LaScAl₂O₆ (P-3m1) by MS0 → calculated band gap 4.21 eV
ordered MnClBr₀.₅I₀.₅ (R3m), +0.5% uniaxial strain along [0001] by GW (G0W0@r2SCAN) → calculated band gap 3.92 eV
Hf2PdN (Cmcm), +3% uniaxial strain along [100] by HSE12s → calculated band gap 0.00 eV
C (R-3m), +1.2% shear strain between [1-100] and [11-20] by DFT-LDA → calculated band gap 0.00 eV [expt.: unstrained C (phase not stated): band gap 5.2 eV]
ZrTaMo2S8 (Pmm2), +2% biaxial strain in the (010) plane by hybrid DFT (HSE06) → calculated band gap 0.00 eV
Au₂Pb₃ (P6₃/mmc), +0.5% biaxial strain in the (0001) plane by vdW-DF → calculated band gap 0.00 eV
Al₇As₄Sb₃ (R3), +0.8% uniaxial strain along [0001] by DFT (PBEsol) → calculated band gap 1.15 eV [expt.: Al7As4Sb3 (alloy, F-43m): band gap 1.64 eV (film, photocurrent spectrum)]
Ta₂Se₅ (Cmmm) by DFT (PBEsol) → calculated band gap 0.00 eV
WOCl₂ (C2/m) by hybrid DFT (HSE06) → calculated band gap 0.00 eV
Ca3YPt4 (I4/mmm), +0.75% uniaxial strain along [001] by hybrid DFT (HSE06) → calculated band gap 0.00 eV
Li₃NbO₈ (I-42m) by hybrid DFT (HSE06) → calculated band gap 4.64 eV
ordered Ba₂.₅Sr₀.₅LaIn₄ (I4/mmm) by HSE03 → calculated band gap 0.00 eV
Mg₂Cd₄Se₅S (P1), on the lattice of Mg2Hg4Se5S by r2SCANh → calculated band gap 2.24 eV
Cl (P2₁/c) by GW (G0W0@PBE) → calculated band gap 4.66 eV
C4N5Se3 (P-1), at 4.5 GPa by r2SCAN+D4 → calculated band gap 0.00 eV
LiO₄Cl (P4₂/nmc) by r2SCAN+D4 → calculated band gap 6.22 eV
CaH₂ (Fm-3m) by hybrid DFT (HSE06) → calculated band gap 1.11 eV
Sc₂TaC₂ (C2/c), -1% biaxial strain in the (001) plane by r2SCAN-L → calculated band gap 0.00 eV
Ca₄As₂HBr (R-3m) by hybrid DFT (HSE06) → calculated band gap 2.12 eV
C₁₈H₁₀Cl₂O₂S₂ (P-1), +1.5% uniaxial strain along [100], other dimensions held by HSE06+D3 → calculated band gap 2.08 eV [expt.: unstrained C18H10Cl2O2S2 (P-1): optical gap 2.08 eV (295 K, optical spectroscopy)]
Ga7Bi3As2Sb2 (R3m) by DFT (PBEsol) → calculated band gap 0.00 eV
CaSn₂Cu₃O₆ (P4mm) by r2SCAN+D3(BJ) → calculated band gap 0.00 eV
InGa₂NAsP (Cm) by rMS-RPBEl → calculated band gap 0.00 eV
MoMnAs (P-43m) by DFT-LDA → calculated band gap 0.00 eV